Calculated properties

crystal, space group, system, functional, remark, top zone-centre optical mode [cm-1], measured
orthorhombic Na2CuAs, "Cmcm, #63", uniaxial strain ε = -1% along [001], PBEsol, without LO-TO splitting, 299, -
open-framework Si (Si24), -, "+1.6% uniaxial deformation along [010], cell otherwise fixed", GFN1-xTB (tight binding), without LO-TO splitting, 456, "unstrained Si (diamond, Fd-3m): highest zone-centre phonon = 519.5 cm⁻¹ (Raman)"
rhombohedral ZrS2, "R-3m, #166", -, r2SCAN+rVV10, without LO-TO splitting, 325, ZrS2 (P-3m1): highest zone-centre phonon = 335 cm⁻¹ (Raman at room temperature)
orthorhombic Na3SbS2Se2, "Fmm2, #42", -, r²SCAN, without LO-TO splitting, 381, -
triclinic Cd2Zn4SeS5, "P1, #1", uniaxial strain ε = +1% along [001], r²SCAN, without LO-TO splitting, 321, -
tetragonal YRu2Ge2, "I4/mmm, #139", keeping the CaRu2Ge2 lattice, HISS, without LO-TO splitting, 300, -
LiTlO2, P3m1, -, PBEsol, without LO-TO splitting, 547, -
zinc-blende MgTe, -, uniaxial strain ε = +1% along [110], r²SCAN, without LO-TO splitting, 238, "unstrained MgTe (phase not stated): zone-centre TO phonon = 235 cm⁻¹ (300 K, Raman spectroscopy)"
tetragonal YAsV2O8, "I-4m2, #119", -, r²SCAN, without LO-TO splitting, 932, -
tetragonal Cs2Mg2AsSb, "P4mm, #99", -, PBEsol, without LO-TO splitting, 267, -
NbNi3, Pm-3m, -, PBEsol, without LO-TO splitting, 246, -
tetragonal Bi2OS2, "P4/nmm, #129", -1.5% isotropic strain within the (110) plane, HSE06+D3, without LO-TO splitting, 504, -
hexagonal Hf2GeN, "P63/mmc, #194", -, HSE06, without LO-TO splitting, 543, -
hexagonal Ca2Zn2Sb2O, "P63/mmc, #194", -, PET-OMAD-S (machine-learned potential), without LO-TO splitting, 523, -
orthorhombic K2PtAs2, "Cmcm, #63", -, r²SCAN, without LO-TO splitting, 289, -
Ga2Al2As3Sb, Cmm2, -, PBEsol, without LO-TO splitting, 356, -
AlBP2, R3m, at 2 GPa, PBEsol, without LO-TO splitting, 716, -
orthorhombic Cd2HgS2Te, "Imm2, #44", +3% isotropic strain within the (010) plane, PBEsol, without LO-TO splitting, 259, -
monoclinic FrCs2I3Cl6, "C2/m, #12", -, PBEsol, without LO-TO splitting, 265, -
tetragonal Ta2Ge, "I4/mmm, #139", keeping the Ta2Sn lattice, HSE06, without LO-TO splitting, 155, -
orthorhombic SrCuZn2Sn, "Imm2, #44", -, PBEsol, without LO-TO splitting, 200, -
MnRh2Ga, Fm-3m, "+1.5% uniaxial strain along [001], other dimensions held", MACE-MPA-0 (machine-learned potential), without LO-TO splitting, 202, -
L12 NbIr3, -, +2.25% isotropic strain within the (001) plane, HSE06, without LO-TO splitting, 177, -
orthorhombic BaY2O4, "Cmcm, #63", -, PBEsol, without LO-TO splitting, 576, -